double perovskite InBa2SbO6 by G0W0@r²SCAN => minimum over k of Ec(k) − Ev(k) in r2SCAN-based G0W0 3.09 eV, minimum direct gap minus fundamental gap from G0W0 on top of r2SCAN 0.00 eV
NbAu3Te4 [P-43m], temperature: 300, carriers: electrons, doping: 19 by AMSET, without screening, in r²SCAN with spin-orbit coupling => electron mobility at 300 K (AMSET) 36 cm²/Vs, AMSET-predicted Seebeck coefficient α at 300 K for 10¹⁹ cm⁻³ electron doping -512 uV/K
Bi2LaO4Cl [P4/mmm] by r2SCAN => calculated band gap Eg 1.68 eV; vs experiment: Bi2LaO4Cl (P21/c): band gap = 2.79 eV (powder, optical absorption edge)
PbAlBaH [P3m1] by r²SCAN+rVV10 => formation energy -0.56 eV/atom
MoRbO3F [Cm] by LDA => average volume per atom 15.4 Å³ per atom
potassium hexafluoroantimonate(V) [P312] by PBEsol => calculated band gap Eg 5.41 eV
Ba3AsN [P6_3/mmc] by r²SCAN+rVV10 => average volume per atom 29.8 Å³ per atom
NiLi2Ge [F-43m] by r2SCAN => calculated band gap Eg 0.00 eV